| Formula | Space group | System | Functional | Remark | Result | experimental value |
|---|---|---|---|---|---|---|
| double perovskite Cs<sub>2</sub>NaYCl<sub>6</sub> | - | - | DFT (LDA) | - | volume 28 Å^3/atom | volume 30.97 Å³/atom (diffraction) |
| cubic Li | Im-3m | +1.6% equibiaxial strain in (001), other strain components zero | WC | - | in-plane ρ<sub>0</sub> × λ (⊥ c) 9.617 10⁻¹⁶ Ω m²; ρ × λ parallel to the c axis 9.624 10⁻¹⁶ Ω m² | - |
| F1 Li1 | - | at a pressure of 15 GPa | PET-OMAD-S (machine-learned potential) | - | bulk modulus K 123 GPa | F1 Li1 (Fm-3m) at ambient pressure: bulk modulus 65 GPa |
| cubic F3 I1 Na4 | Pm-3m | - | PET-OMAD-S (machine-learned potential) | doubtful: the cell and its end members may not have kept one structure | excess enthalpy over a mechanical mixture of Fm-3m NaI and Fm-3m NaF 333.1 meV/atom | - |